Simulation summary

BK3S3 (No. 14) was studied in r2SCAN+rVV10, where its mean atomic volume equals 25.3 A^3/atom. When it is measured, the volume is 25.76 Å³/atom (diffraction).